DFT results

* PtCs$_{2}$I$_{4}$ (P4/mmm): G0W0 with spin-orbit coupling calculated band gap 3.1 eV
* ZnCe$_{2}$As$_{4}$ (Cmm2): r²SCAN+rVV10 ρ$_{calc}$ 6.79 g cm⁻³, energy relative to competing phases 4 meV per atom, E$_{coh}$ 4.30 eV/atom, density of states at the Fermi level 0.71 per eV per atom
* (001) SbAsS$_{3}$ surface (Pnma): r²SCAN+rVV10 ionization energy 5.7 eV
* Al$_{3}$Ta$_{5}$C (P6$_{3}$/mcm): DFT (r2SCAN) formation enthalpy -0.4 eV/atom
* HgLa$_{3}$O (Imma): r²SCAN+rVV10 formation enthalpy -1.5 eV/atom
* ZnGa2GeN4 (I-42m): Boltzmann equation in r²SCAN fractional contribution of intermode tunnelling to κ$_{ph}$ at room temperature from the phonon Boltzmann equation in r2SCAN 0.22 %, highest-to-lowest directional ratio of lattice thermal conductivity κ$_{l}$ at room temperature obtained by solving the BTE with r2SCAN force constants 1.05, lattice thermal conductivity along the least conductive direction at room temperature (r2SCAN) 85.0 W m⁻¹ K⁻¹, average phonon linewidth-to-frequency ratio at room temperature from the Boltzmann transport equation with r2SCAN 0.39 %, κ$_{l}$,avg (300 K, phonon BTE, r2SCAN) 86.00 W m⁻¹ K⁻¹
* SbO$_{5}$As (P2$_{1}$2$_{1}$2$_{1}$): a photodiode's simulation (drift-diffusion, with HSE06's gap and AMSET on r²SCAN's bands) PD bandwidth 3.98 GHz, efficiency-bandwidth product 3.97 GHz, photodiode saturation current density 232.5 A/cm², quantum efficiency under 248 nm illumination 100 %
* antiperovskite SnY$_{3}$C: Meep, on r²SCAN dense-line contrast of the mask 94.4 %, best focus (BF) difference between two pitches on the photomask 12.7 nm
* CoMoB (Pnma): DFT (r2SCAN) formation enthalpy -0.4 eV/atom
* Ru$_{5}$Si$_{3}$ (Pbam): DFT (r2SCAN) frequency increase Δω of the highest Raman mode on a linear contraction of 1% 15.4 cm⁻¹
* AlCdSbSe (Pmn2$_{1}$), temperature: 600, bands: hse06, carriers: holes, doping: 19: AMSET without the carriers' screening of phonons (r²SCAN's bands fitted to HSE06's, with spin-orbit coupling) μ$_{h}$ (AMSET, 600 K) 47 cm²/Vs, hole mobility μ$_{h}$ at 600 K along the second-highest-mobility axis (AMSET) 26 cm²/Vs, ratio of POP to total scattering rate for holes in the pristine crystal at T = 600 K 92 %, polar optical phonon scattering rate of holes in the pure crystal at 600 K 94.4 per ps, hole drift mobility μ computed using AMSET at a carrier density of 10¹⁹ cm⁻³ and 600 K 37 cm²/Vs, σ (p = 10¹⁹ cm⁻³, 600 K, AMSET) 59 S/cm
* CdBiS$_{2}$Cl (Pnma): BSE on r²SCAN S K-edge XLD 0.40 Mb, E$_{CBM}$ − E$_{peak}$ for the first S K-edge XANES peak (BSE) 0.1 eV
* SnHg$_{2}$SiP$_{4}$ (I$\bar{4}$): r²SCANh formation enthalpy -0.1 eV/atom
* ordered Hf$_{0.5}$Ti$_{0.5}$B$_{2}$ (P6/mmm): r²SCAN, for the best-conducting or the mean polarisation (remark: above a zero of ε1 at 0.72 eV that is too damped to count) first plasmon energy E$_{p}$ (best-conducting or mean polarisation) 22.78 eV
* (C2H7ON4)(C2N3) (C2/c): hybrid DFT (HSE06) calculated E$_{g}$^dir 5.55 eV
* ZnLaCsTe$_{3}$ (Cmcm): DFT (r2SCAN) cell volume per atom 40 A^3/atom [experimental value: volume 37.97 Å³/atom (153 K, diffraction)]
* Bi$_{2}$Tl$_{3}$K$_{3}$ (Cmcm): DFT (r2SCAN) shear modulus G 6 GPa, elastic modulus 15 GPa
* (101) Ga$_{4}$AuNi surface (P4/mmm), spin-restricted: DFT (r2SCAN) workfunction 4.5 eV
* L10 NiCu (P4/mmm): DFT (r2SCAN) √⟨v_F²⟩ 4.44 10⁵ m/s, ħω_p,a 6.53 eV, b-axis plasma energy ħω_p 6.53 eV, ħω_p,c 6.17 eV
* Bi$_{4}$O$_{7}$ (P$\bar{1}$): hybrid DFT (HSE06) total (electronic + ionic) dielectric constant 37
* ZnCa$_{2}$N$_{2}$ (I4/mmm): DFT (r2SCAN) cell volume per atom 16 A^3/atom [experimental value: volume 16.26 Å³/atom (diffraction)]
* (211) Ga$_{3}$ZnTh$_{4}$ surface (Amm2): DFT (r2SCAN) surface formation energy 1.2 J/m²
* Al$_{7}$Cu$_{16}$Er$_{6}$ (Fm$\bar{3}$m): DFT (r2SCAN) cell volume per atom 16 A^3/atom
* Rb2NaMnF6 (I4/mmm): DFT (r2SCAN) B$_{0}$ 47 GPa
* pseudobrookite-type magnesium dititanate, temperature: 300, mass of: Mg, mass: 55.9: Boltzmann equation in r²SCAN, with Mg's mass set to 55.9 relative coherence contribution to the lattice thermal conductivity at room temperature (BTE, r2SCAN, one element's mass changed) 7.66 %, four-phonon contribution to the total scattering rate of heat-carrying phonons at room temperature with one element's mass modified (BTE, r2SCAN) 7.0 %, phonon mean free path at 50% cumulative lattice thermal conductivity at room temperature (BTE, r2SCAN, one element's mass changed) 54.4 nm, BTE-calculated LTC along the a axis at room temperature using r2SCAN with one element assigned a different mass 9.66 W m⁻¹ K⁻¹, r2SCAN lattice thermal conductivity κ$_{lat}$ in the b direction at room temperature from the Boltzmann transport equation with one element's mass altered 8.37 W m⁻¹ K⁻¹, lattice thermal conductivity along the c axis at room temperature (BTE, r2SCAN, one element's mass modified) 8.72 W m⁻¹ K⁻¹
* In$_{2}$Th$_{3}$C (Cmmm): DFT (r2SCAN) magnetization M 0.0 μB per atom
* Er$_{2}$CTe (R$\bar{3}$m), temperature: 300: Boltzmann equation in r²SCAN+rVV10 (remark: without scattering by electrons; metallic, and in good metals electrons carry most of the heat; the lattice part leaves out scattering by electrons, so may be too high) isotropically averaged lattice contribution to the thermal conductivity at room temperature (vdW-corrected r2SCAN) 8.1 W m⁻¹ K⁻¹, smallest eigenvalue of the κ$_{L}$ tensor at room temperature (r2SCAN-BTE) 8.00 W m⁻¹ K⁻¹, highest-to-lowest directional ratio of lattice thermal conductivity κ$_{l}$ at room temperature obtained by solving the BTE with r2SCAN force constants 1.05
* CoTa$_{4}$As (P4/mcc): r²SCAN+rVV10 formation enthalpy -0.3 eV/atom
* NaInSi2O6 (C2/c): hybrid DFT (HSE06) calculated E$_{g}$^dir 5.81 eV
* Mo$_{3}$Si$_{4}$ (I$\bar{4}$3d): DFT (r2SCAN) magnetization M 0.0 μB per atom
* NbMnCl$_{6}$ (R$\bar{3}$): r²SCAN+U, with HSE06's ε∞ maximum zone-center phonon frequency with LO-TO splitting 361 cm⁻¹, maximum refractive index n over all polarization directions 2.03
* Fe4CoB2P (I4/mcm): DFT (r2SCAN) magnetization M 1.2 μB per atom [experimental value: Fe4CoB2P (alloy, tetragonal Cr5B3 type, I4/mcm): saturation moment per atom 0.8387 μB (5 K, SQUID magnetometry)]